Simulation summary

When Aurivillius-phase strontium bismuth niobate (space group Cmc2_1, #36) is calculated with B3LYP, the theoretical band gap is 4.31 eV. As measured, SrBi2Nb2O9 (Cmc21) has a band gap of 3.43 eV (powder, UV-visible absorption edge).